DFT results

Crystal & Symmetry & System & Theory & Remark & Result & experimental value \\
\hline
NaAgO & F-43m, No. 216 & (110) facet, film thickness 9.9 Å & RPBE & - & surface energy 0.27 J/m2 & - \\
Au2SnS3 & Cc & neutral S vacancy (site 1 of 3), 36-atom cell & DFT-r2SCAN & - & mean outward shift of the defect site's first shell of neighbours -0.342 Å; largest shift of a host atom 0.602 Å & - \\
SiTiN$_2$ & R-3m, No. 166 & (11-20) facet, film thickness 8.3 Å & DFT (LDA) & - & density of states within about 0.2 eV of the Fermi level 0.404 states/eV per atom & - \\
wurtzite GaN & P63mc & (10-10) surface, 5.6 Å film & PBE+D4 & - & ionization potential 5.68 eV & GaN (P63mc): ionisation energy = 7.5 eV (p-type; sum of electron affinity and band gap) \\
Ti2O & - & (10-11) film, about 11 Å thick & DFT-HSE06 & doubtful: this k-mesh is coarse for a metal & work function 3.43 eV & - \\
delafossite copper indium oxide & - & neutral O vacancy defect, 28 atoms/cell & DFT-PBEsol & - & largest shift of a host atom 0.407 Å & - \\
wolframite indium orthotantalate & P2/c, No. 13 & (001) facet, film thickness 7.8 Å & DFT-r2SCAN & - & ionization potential 6.87 eV & - \\
HfSSe & P-3m1 & neutral S vacancy, 24-atom cell & HSEsol & doubtful: the moment doesn't fit the electron count, so bands are partly filled on this k-mesh & calculated gap between filled and empty levels 0.000 eV; net spin moment of the cell 1.5 μB; largest spin moment on one atom 0.191 μB & - \\
InAl3N4 & P3m1 & - & DFT-PBE & - & calculated widest gap near the Fermi level 1.419 eV; calculated gap between filled and empty levels 1.419 eV & - \\
Si$_3$C & Pmn2$_1$, No. 31 & (100) facet, film thickness 8.4 Å & PW91 & - & work function 4.88 eV & - \\
CdTaVO$_6$ & Cm, No. 8 & (010) facet, film thickness 7.4 Å & DFT-PBE & - & ionization potential 6.82 eV & - \\
CaBAs & C2/m, No. 12 & (010) facet, film thickness 7.1 Å & DFT-r2SCAN & - & mean distance to the nearest neighbour 2.280 Å; distance between the film's outermost nuclei 6.365 Å; shortest distance between two atoms 1.517 Å & - \\
MnCoB$_2$ & Pmc2$_1$, No. 26 & - & DFT-PBEsol & - & magnetic moment 0.48 μB/atom & Co0.5Mn0.5B (alloy, Pnma): saturation moment per atom = 0.4245 μB (VSM) \\
YTaO$_4$ (yttrium orthotantalate) & P2$_1$/c, No. 14 & - & DFT-PBE & - & density 6.910 g/cm³; mean distance to the nearest neighbour 2.027 Å; lattice constant a 5.898 Å; lattice constant b 4.992 Å; lattice constant c 5.819 Å; β of the conventional cell 110.6 ° & YTaO4 (phase not stated): density = 7.5 g/cm³ (Nb-activated phosphor) \\
2H-CuAlO2 & P63/mmc & neutral Al-on-Cu antisite, under -2.4% of biaxial strain in the (0001) plane, 32-atom cell & DFT-PBE & - & mean outward shift of the defect site's first shell of neighbours 0.027 Å; largest shift of a host atom 0.027 Å & - \\
hexagonal close-packed titanium & - & (0001) facet, film thickness 13.8 Å & MEAM (force field) & - & surface energy 2.14 J/m2 & Ti (P63/mmc): mean surface energy = 1.7 J/m² \\
ScInO3 & C2/m & - & DFT-PBE & - & hole mass (harmonic mean over directions) 1.748 m_e & - \\
Cs$_4$Si$_2$As$_3$P & Cm, No. 8 & - & DFT-PBEsol & - & formation energy -0.49 eV/atom & - \\
Ga$_5$Al$_2$PAs$_6$ & Cm, No. 8 & Si replacing Al (site 2 of 2), sublattice concentration 1/6 & DFT-PBE & - & lattice constant a 7.011 Å; lattice constant b 4.048 Å; lattice constant c 23.12 Å; mean distance from the doped site to its 4 nearest neighbours 2.431 Å; change in volume per atom 0.402 % & - \\
LaCuOTe & P4/nmm & (100) surface, 4.2 Å film & DFT-PBE & - & ionization potential 3.59 eV & - \\
Ga₆InAlAs₈ & Pm & - & MACE-MPA-0 (machine-learned potential) & - & shear modulus (Hill average) 29.15 GPa; Young's modulus (Hill average) 75.62 GPa; highest zone-centre vibration of the computed cell 340.0 cm⁻¹; energy of mixing from InGa3As4 and AlGa3As4 in the R3m structure 0.975 meV/atom & - \\
GeSc$_2$Se$_2$Te$_2$ & Imm2, No. 44 & - & PET-OMat-S (machine-learned potential) & - & volume 26.9 Å³/atom & - \\
NaAu$_2$CdGe$_2$ & Imm2, No. 44 & (100) facet, film thickness 4.3 Å & DFT-PBE & - & work function 3.38 eV & - \\
PdNi$_2$ & Immm, No. 71 & (010) facet, film thickness 7.0 Å & MEAM (force field) & - & surface energy 1.82 J/m2 & - \\